Within r²SCAN, ZrSi3CGe3 [R3m] is found to have a density of states within about 0.2 eV of the Fermi level of 0.155 states/eV per atom.

AgAu2Sb [R-3m] (at a pressure of 4.5 GPa) was studied in PBEsol, where its density of states within about 0.2 eV of the Fermi level equals 0.419 states/eV per atom.

tetragonal SrRuO3 [I4/mcm] (+2.4% [100] uniaxial strain, lateral dimensions fixed) was studied in r²SCAN, where its density of states within about 0.2 eV of the Fermi level equals 0.267 states/eV per atom, its spin polarisation near the Fermi level equals -82.16 %, its largest spin moment on one atom equals 1.444 μB, its energy relative to the unstrained cell equals 5.557 meV/atom and its uniaxial stress, positive in tension equals 6.353 GPa. Experiment gives unstrained SrRuO3 (Pnma) an ordered moment of 1.4 μB (for Ru, neutron powder diffraction).

Within PBEsol, Ni2AsSb [P-6m2] is found to have a density of states within about 0.2 eV of the Fermi level of 0.570 states/eV per atom and a mean Fermi velocity of 5.575 10⁵ m/s.

NiCu2Al5 [Pmm2] (constrained to the NiAg2Al5 lattice) was studied in PBE, where its density of states within about 0.2 eV of the Fermi level equals 0.384 states/eV per atom.

Within PBEsol, a two-dimensional structure of VTe2 (biaxially strained in plane by +3%) (remark: doubtful) is found to have a density of states within about 0.2 eV of the Fermi level of 0.604 states/eV per atom and an energy relative to the unstrained cell of 11.55 meV/atom.

Within LDA, Cr3MoN2 [Imm2] (constrained to the Ti3MoN2 lattice) (remark: doubtful) is found to have a density of states within about 0.2 eV of the Fermi level of 0.859 states/eV per atom.

Within optB86b-vdW, theta-Al2Cu (remark: doubtful: the k-mesh, or the interpolation on it, may be too coarse) is found to have a density of states within about 0.2 eV of the Fermi level of 0.340 states/eV per atom.

Pb2HfRuO6 [I4/m] (under biaxial strain of +2.4% in the (110) plane) was studied in PBEsol, where its density of states within about 0.2 eV of the Fermi level equals 0.301 states/eV per atom, its spin polarisation near the Fermi level equals -89.67 %, its largest spin moment on one atom equals 1.358 μB, its energy relative to the unstrained cell equals 16.43 meV/atom and its mean in-plane stress, positive in tension equals 8.357 GPa.

Within LDA, rock salt TiN [Fm-3m] (uniaxially strained by -0.5% along [110]) is found to have a density of states within about 0.2 eV of the Fermi level of 0.405 states/eV per atom and a mean Fermi velocity of 7.258 10⁵ m/s.

Within PBEsol, HfNb4N5 [I4/mmm] (at a pressure of 3 GPa) is found to have a density of states within about 0.2 eV of the Fermi level of 0.373 states/eV per atom.

Within PBEsol, HfNbCN [R3m] is found to have a density of states within about 0.2 eV of the Fermi level of 0.326 states/eV per atom and a mean Fermi velocity of 6.796 10⁵ m/s.

Within r²SCAN, a two-dimensional structure of In2Te2S is found to have a density of states within about 0.2 eV of the Fermi level of 0.309 states/eV per atom.

Ti3Co3Ge2Si [P-6] (under biaxial strain of +1% in the (0001) plane) was studied in PBEsol, where its density of states within about 0.2 eV of the Fermi level equals 0.843 states/eV per atom, its energy relative to the unstrained cell equals 2.223 meV/atom and its mean in-plane stress, positive in tension equals 2.656 GPa.

Within r²SCAN, W4TaN5 [I4/m] (at 3 GPa) is found to have a density of states within about 0.2 eV of the Fermi level of 0.360 states/eV per atom.

Within PBE, FeMn2CSn [P4/mmm] (uniaxially strained by +3% along [100]) is found to have a density of states within about 0.2 eV of the Fermi level of 0.869 states/eV per atom, a spin polarisation near the Fermi level of -18.94 %, a largest spin moment on one atom of 1.752 μB, an energy relative to the unstrained cell of 8.086 meV/atom and a uniaxial stress, positive in tension of 7.212 GPa.